Simulation summary

DD-RSH-CAM with spin-orbit coupling run on Ta3Ir4Al2Sb3 (Fmm2, orthorhombic) finished: theoretical band gap = 0.98 eV
optB86b-vdW run on rhombohedral Bi2Te3 (R-3m) finished: theoretical band gap = 0.31 eV; vs observed: band gap = 0.14 eV (rhombohedral, ceramic, 300 K, FTIR optical absorption)
r2SCAN meta-GGA run on KNa2Cu2AgAs2 (C2/m, monoclinic) finished: theoretical band gap = 0.68 eV
DFT (PBEsol) run on K2Pt8Ge (Amm2, orthorhombic) finished: theoretical band gap = 0.00 eV
HSE06+D3 run on SiSe2 (Ibam, orthorhombic) finished: theoretical band gap = 2.45 eV; vs observed: SiSe2 (phase not stated): band gap = 2.4 eV
r2SCAN meta-GGA run on Pt3Ag2 (Cmcm) finished: theoretical band gap = 0.00 eV
evGW0 run on ordered Na0.5Li1.5O (P4/nmm, tetragonal) finished: theoretical band gap = 7.79 eV
DD-r2SCANH run on MgAl2C2 (P63mc, hexagonal) finished: theoretical band gap = 2.39 eV
r2SCAN meta-GGA run on ZrO2 (Pnma, orthorhombic) finished: theoretical band gap = 4.62 eV; vs observed: ZrO2 (P21/c): band gap = 5.5 eV
HSE06 hybrid DFT run on BeGa2Si2O8 (I41/acd, tetragonal) finished: theoretical band gap = 6.37 eV
HSE06 hybrid DFT run on CaYAlSiO6 (Pc, monoclinic) finished: theoretical band gap = 7.06 eV
r2SCAN meta-GGA run on beta-Bi2Ti4O11 finished: theoretical band gap = 2.50 eV; vs observed: Bi2Ti4O11 (monoclinic, C2/c): optical gap = 3.24 eV (powder, UV-Vis diffuse reflectance)
HSE06 hybrid DFT run on ordered In0.5Al0.5S (I4/mcm, tetragonal) finished: theoretical band gap = 0.33 eV
r2SCAN+rVV10 run on CsY36N36 (P4/mmm, tetragonal) finished: theoretical band gap = 0.00 eV
r2SCAN+rVV10 run on Sr8SiTe5Br2 (I4/mmm, tetragonal) finished: theoretical band gap = 0.19 eV
HSE06 hybrid DFT run on Cs2SnTe3 (C2/m) finished: theoretical band gap = 1.68 eV
HSE06 hybrid DFT run on Mg4SnAs4 (Pnma, orthorhombic) finished: theoretical band gap = 1.03 eV
HSE06 hybrid DFT run on Be31InPTe31 (P1, triclinic) finished: theoretical band gap = 2.60 eV
r2SCAN meta-GGA run on Nb2GaC MAX phase finished: theoretical band gap = 0.00 eV
HSE06 hybrid DFT run on MgMn2P2 (P-3m1, trigonal) finished: theoretical band gap = 1.63 eV
r2SCAN meta-GGA run on Hf6Tl4B3 (P-3m1) finished: theoretical band gap = 0.00 eV
HSE06 hybrid DFT run on HfZr3TiTcSe12 (P1, triclinic) finished: theoretical band gap = 0.68 eV
HSE06 hybrid DFT run on Rb4MgF6 (R-3c, rhombohedral) finished: theoretical band gap = 7.85 eV
DD-r2SCANH with spin-orbit coupling run on CoAsS (P213, cubic) finished: theoretical band gap = 1.40 eV; vs observed: CoAsS (cobaltite, Pca21): band gap = 0.75 eV (298 K)